First-principles data

With optB88-vdW, we obtain for beta-cobalt metal (-0.5% uniaxial strain along [110]) an electronic density of states near the Fermi level (within about 0.2 eV) of 1.142 states/eV per atom, an average band velocity magnitude at E$_F$ of 3.722 10⁵ m/s, a spin polarisation near the Fermi level of -72.97 % and a maximum atom-resolved spin moment of 1.593 μ_B. Experimentally, Co (cubic close-packed (fcc), nanocrystalline, Fm-3m) has an ordered moment of 1.8 μB (film, 21.6 nm, for Co, 300 K, SQUID magnetometry). With r2SCAN+rVV10, we obtain for tetragonal LaPdRuSn$_2$ in I-4m2 (+1.6% uniaxial strain along [001]) an electronic density of states near the Fermi level (within about 0.2 eV) of 0.576 states/eV per atom. With LDA, we obtain for ScIn2Sb2As in P-6m2 (remark: doubtful) an electronic density of states near the Fermi level (within about 0.2 eV) of 0.099 states/eV per atom. Calculations on monoclinic HfMo$_3$N$_4$ in C2/m (+3.6% uniaxial strain along [100], other dimensions held) with PBEsol yield an electronic density of states near the Fermi level (within about 0.2 eV) of 0.420 states/eV per atom, a ΔE vs. the undeformed cell of 28.90 meV per atom and an applied uniaxial stress (σ > 0 for tension) of 23.71 GPa. Calculations on Pt3CoGeSi3 in Pm (-0.5% biaxial strain in the (001) plane) with r2SCAN+rVV10 yield an electronic density of states near the Fermi level (within about 0.2 eV) of 0.271 states/eV per atom. With AM05, we obtain for tetragonal CoNiSi$_4$ in P4/mmm an electronic density of states near the Fermi level (within about 0.2 eV) of 0.181 states/eV per atom. Calculations on hexagonal zinc tin nitride (ZnSnN$_2$) in P-6m2 with revTPSS yield an electronic density of states near the Fermi level (within about 0.2 eV) of 0.254 states/eV per atom. With r²SCAN, we obtain for cubic strontium dioxide (SrO$_2$) in Fm-3m (at 4 GPa) (remark: doubtful: a missing or small moment may come from starting with too little spin, or none) an electronic density of states near the Fermi level (within about 0.2 eV) of 2.495 states/eV per atom, an average band velocity magnitude at E$_F$ of 1.584 10⁵ m/s and an enthalpy difference with respect to the I4/mmm structure of 975.6 meV per atom.